Computed values

cubic Rh3GdC in Pm-3m by MS-B86bl -> net spin moment 1.40 Bohr magnetons per atom [observed: saturation moment per atom = 1.402 μB (cubic perovskite, powder, in a saturating field, SQUID magnetometry)]
tetragonal EuHCl in P4/nmm by PBEsol -> net spin moment 2.33 Bohr magnetons per atom
hexagonal ZnEuGe in P63/mmc by r2SCAN -> net spin moment 2.34 Bohr magnetons per atom [observed: saturation moment per atom = 2.333 μB (hexagonal ZrBeSi-type, single crystal, in a saturating field, 1.8 K, SQUID magnetometry)]
paramontroseite VO2 in Pnma by r2SCAN -> net spin moment 0.33 Bohr magnetons per atom
hexagonal CoCrGe in P63/mmc by WC -> net spin moment 0.70 Bohr magnetons per atom
Ti2MoCo in P4/mmm by HSE06 -> net spin moment 0.08 Bohr magnetons per atom
hexagonal AmLaI6 in P-6, 1:1 superlattice by BLYP+U+SOC -> net spin moment 0.68 Bohr magnetons per atom
trigonal Ni3PtCo2 in P3m1 by PBEsol -> net spin moment 0.95 Bohr magnetons per atom
tetragonal Ga2Co2Ir2FeHf in P-4m2 by PBEsol -> net spin moment 0.49 Bohr magnetons per atom
tetragonal CuUP2 in P4/nmm by r2SCAN -> net spin moment 0.61 Bohr magnetons per atom [observed: CuUP2 (I4/mmm): saturation moment per atom = 0.245 μB (single crystal, magnetisation)]
KRbGd2Se2S2 in P2/m, 1 + 1 superlattice by MGGAC -> net spin moment 1.75 Bohr magnetons per atom
CoNiPt2 in Pmmm, 4 + 4 superlattice by r2SCAN -> net spin moment 0.91 Bohr magnetons per atom
tetragonal VGd2AsO8 in I-4m2, 1:1 superlattice by HISS -> net spin moment 1.17 Bohr magnetons per atom
monoclinic Pt2Fe2V in C2/m by vdW-DF2 (remark: doubtful) -> net spin moment 0.82 Bohr magnetons per atom
orthorhombic GaCo2BaAs in Cmme, 2:2 superlattice by v2-sregTM -> net spin moment 0.02 Bohr magnetons per atom
orthorhombic Co2IrMo in Amm2 by TASK (remark: doubtful) -> net spin moment 0.49 Bohr magnetons per atom
tetragonal GaCo3Zr4 in P4/mmm by SOGGA11 -> net spin moment 0.20 Bohr magnetons per atom
tetragonal CuPdPtCo2Si in P-4m2, 4:4 superlattice by BEEF-vdW -> net spin moment 0.41 Bohr magnetons per atom
LaTiGe in P4/nmm by PBEsol (remark: doubtful) -> net spin moment 0.04 Bohr magnetons per atom
monoclinic Ni2Pd2Fe6CoMn in Pm, 2:2 superlattice by HSE12 -> net spin moment 2.22 Bohr magnetons per atom
Eu2HFCl2 in P21/m, 2 + 2 superlattice by r2SCAN -> net spin moment 2.33 Bohr magnetons per atom
tetragonal Pt2FeMo in P4/mmm by mBEEF -> net spin moment 0.87 Bohr magnetons per atom
MnCdSe2 in P-6m2, 2 + 2 superlattice by PBEsol (remark: not the ground state) -> net spin moment 1.17 Bohr magnetons per atom
L12 MnNi3 in Pm-3m by r²SCAN+rVV10 -> net spin moment 1.38 Bohr magnetons per atom [observed: saturation moment per atom = 1.02 μB (Cu3Au type (L1_2))]